How well do first-principles methods describe MnSb2Se4 (C2/m)?

### Band gap
| source | value | notes |
|---|---|---|
| r2SCAN+rVV10 | 0.82 eV | calculated |
| DFT (r2SCAN) | 0.96 eV | calculated |
| hybrid DFT (HSE06) | 1.30 eV | calculated |
| measured | 0.31 eV | powder, infrared diffuse reflectance |